Computed values

tetragonal Ca2FeMo3O12 [I4_1/a, No. 88] by r²SCAN+U => magnetic moment 0.00 μB/atom
tetragonal Ba2Na5Te2 [P4/nmm, No. 129] by DFT-r2SCAN => mean atomic volume 44.4 Å^3/atom
monoclinic ORb6 [C2/m, No. 12] by optB86b-vdW => mean atomic volume 60.0 Å^3/atom
monoclinic F13H8K6Mg7Na [Cm, No. 8] by DFT-r2SCAN => mean atomic volume 12.4 Å^3/atom
rhombohedral BaBi2Na2 [R-3m, No. 166] by HSE06+D3 => magnetic moment 0.00 μB/atom
1T-HfSe2(0001) surface [P-3m1, No. 164] by r²SCAN+rVV10 => IP 5.87 eV
zinc-blende AlN by r²SCAN, at 300 K with vibrations => phonon-corrected volume V at 300 K from the r2SCAN meta-GGA 10.53 Å^3/atom [measured: AlN (P63mc): volume 10.43 Å³/atom (diffraction)]
chalcopyrite ZnSnP2 [I-42d] by DFT-HSE06 => mean atomic volume 22.8 Å^3/atom
TeO2 [I41/amd] by DFT-HSE06 => theoretical direct band gap 1.36 eV, density 5.51 g cm⁻³, decomposition energy ΔEd (compound minus competing phases) 423 meV atom⁻¹ [measured: TeO2 (P41212): density 5.9 g/cm³; TeO2 (alpha-TeO2 (paratellurite), P41212): smallest direct gap 3.79 eV (powder, diffuse reflectance spectroscopy)]
orthorhombic GaPt4Zn3(401) surface [Pmmm, No. 47] by r²SCAN+rVV10 => vacuum work function 5.06 eV
Ca3Co4Ge4 [I-43m] by DFT-r2SCAN => formation energy from the elements -0.44 eV atom⁻¹
AlCl3 [I4132], (411) surface by DFT-r2SCAN => surface energy per unit area 0.09 J m-2
delafossite CuInO2 [R-3m] by r²SCAN+U+rVV10 => bulk modulus K 142 GPa
tetragonal MnNiSi4 [P4/mmm, No. 123] by DFT-r2SCAN => density 4.67 g cm⁻³, cohesive energy of the solid 4.64 eV atom⁻¹, electronic DOS g(EF) 0.222 per eV per atom
rhombohedral BiGaO2 [R-3m, No. 166] by DFT-r2SCAN => magnetic moment 0.00 μB/atom
orthorhombic FOSc [Pca2_1, No. 29] by DFT-r2SCAN => formation energy from the elements -4.06 eV atom⁻¹
orthorhombic GaN6Ta3 [Cmc2_1, No. 36] by r²SCANh (remark: without LO-TO splitting) => ω_max(Γ) 844 cm^-1
tetragonal Se4SiTl2Zn(110) surface [I-42m, No. 121] by DFT-r2SCAN (remark: may be polar) => surface energy per unit area 0.54 J m-2
cubic Al2BeSe4 [Fd-3m, No. 227] by DFT-PBEsol => formation energy from the elements -0.81 eV atom⁻¹
rhombohedral MnNi2S3 [R-3c, No. 167] by DFT-r2SCAN => magnetic moment 0.00 μB/atom
tetragonal AgIn2LiTe4 [I-4, No. 82] by DFT-r2SCAN => mean atomic volume 33.7 Å^3/atom
vulcanite CuTe [Pmmn] by rev-vdW-DF2 => formation energy from the elements -0.04 eV atom⁻¹ [measured: formation enthalpy -6 kcal/mol (298 K)]
ZnGa2SnN4 [P-42m] by DFT-r2SCAN => bulk modulus K 175 GPa
orthorhombic Be5F2O4 [Amm2, No. 38] by DFT-r2SCAN => mean atomic volume 7.8 Å^3/atom